* orthorhombic MgCoBO$_4$ (No. 37): PBE+U energy of formation -2.32 eV/atom
* tetragonal HfTaC$_2$ (hafnium tantalum carbide) (No. 123): GGA-PBEsol volume 11.6 Å³/atom
* zinc-blende AlAs (F-43m), +1.5% uniaxial strain along [111], other dimensions held: GGA-PBEsol (remark: without LO-TO splitting) top optical phonon 349 cm-1; vs expt.: unstrained AlAs (zinc blende, F-43m): highest zone-centre phonon = 363 cm⁻¹ (Raman)
* FeTaSe4, sheet, +3.6% uniaxial strain along a shortest lattice vector: PET-MAD-S 1.6 (machine-learned potential) energy relative to the unstrained cell 8.646 meV/atom, uniaxial stress, positive in tension 2.454 N/m
* monoclinic CdSnO$_3$ (cadmium tin oxide) (No. 12): GGA-PBE volume 14.5 Å³/atom
* rhombohedral LaTlSSe (No. 160): MACE-MPA-0 (machine-learned potential) shear modulus (Hill average) 18.32 GPa, Young's modulus (Hill average) 46.99 GPa, elastic constant C11 67.91 GPa, elastic constant C12 21.98 GPa, elastic constant C13 22.81 GPa, elastic constant C33 54.90 GPa
* monoclinic HfZr$_2$Ti$_2$N$_5$ (hafnium zirconium titanium nitride) (No. 12), (001)-plane biaxial strain: +2%: SevenNet-0 (machine-learned potential) energy relative to the unstrained cell 12.44 meV/atom, mean in-plane stress, positive in tension 8.660 GPa
* tetragonal LaScO$_3$ (lanthanum scandium oxide) (No. 140): HSE06 hybrid DFT calculated band gap 4.70 eV; vs expt.: LaScO3 (Pnma): band gap = 6.0 eV (onset of optical conductivity)
* Mg4CdZnO6 (P-3m1): r2SCAN meta-GGA calculated band gap 2.79 eV
* tetragonal NbSi$_4$C$_5$ (No. 119): GFN1-xTB (tight binding) density of states within about 0.2 eV of the Fermi level 0.457 states/eV per atom
* monoclinic intermetallic RuCo$_3$ (No. 12): r2SCAN meta-GGA (remark: doubtful: it includes the strain energy of another functional's geometry) energy of formation 0.12 eV/atom
* monoclinic HfMoO$_5$ (hafnium molybdenum oxide) (No. 6), +3% axial strain along [100] at fixed cross-section: PET-OMAD-S+D3(BJ) (machine-learned potential) energy relative to the unstrained cell 7.857 meV/atom, uniaxial stress, positive in tension 5.924 GPa
* orthorhombic BN (No. 42), +2.4% axial strain along [100] at fixed cross-section: HSE06 hybrid DFT (remark: doubtful: it includes the strain energy of another functional's geometry) energy relative to the unstrained cell 22.24 meV/atom
* InGaSe2 (R3m), -0.8% biaxial strain in the (0001) plane: r2SCAN+D3(BJ) calculated band gap 0.93 eV
* trigonal TaVS$_2$Se$_2$ (No. 156): GGA-PBEsol density of states within about 0.2 eV of the Fermi level 0.640 states/eV per atom, spin polarisation near the Fermi level -18.19 %, largest spin moment on one atom 0.671 μB
* rhombohedral ScZnAlO$_4$ (scandium zinc aluminum oxide) (No. 160), (0001)-plane biaxial strain: -2.4%: PET-OMat-S (machine-learned potential) energy relative to the unstrained cell 12.44 meV/atom, mean in-plane stress, positive in tension -7.769 GPa
* monoclinic InGaS$_3$ (indium gallium sulfide) (No. 8), (010)-plane biaxial strain: +1.5%: HSE06@PBE calculated band gap 1.76 eV; vs expt.: unstrained InGaS3 (P61): band gap = 2.73 eV (imaging spectroscopic ellipsometry)
* cubic TcO$_2$ (technetium oxide) (No. 225): GGA-PBE energy of formation -1.10 eV/atom; vs expt.: TcO2 (monoclinic, P21/c): formation enthalpy = -433 kJ/mol
* orthorhombic ordered Ge$_{0.5}$Sn$_{0.5}$O$_2$ (No. 65), +3% axial strain along [010] at fixed cross-section: HSE06@PBE calculated band gap 2.52 eV
* trigonal Sn$_2$V$_2$Te$_5$ (tin vanadium telluride) (No. 164): DFT-LDA (remark: doubtful: it includes the strain energy of another functional's geometry) energy of formation -0.08 eV/atom
* PbFCl-type LaOCl, (001)-plane biaxial strain: +1.5%: HSE06@PBE calculated smallest direct gap 6.548 eV
* monoclinic ordered In$_{0.25}$Ga$_{0.75}$Se (No. 8), (100)-plane biaxial strain: -1.6%: GLLB-SC hole mass (harmonic mean over directions) 0.336 m_e
* tetragonal intermetallic Cd$_2$Al (No. 139): GGA-PBE volume 20.9 Å³/atom
* monoclinic ordered Ga$_{0.25}$Al$_{0.75}$N (No. 6), +2.4% uniaxial strain parallel to [100]: PET-OMAD-S (machine-learned potential) energy relative to the unstrained cell 5.637 meV/atom, uniaxial stress, positive in tension 7.103 GPa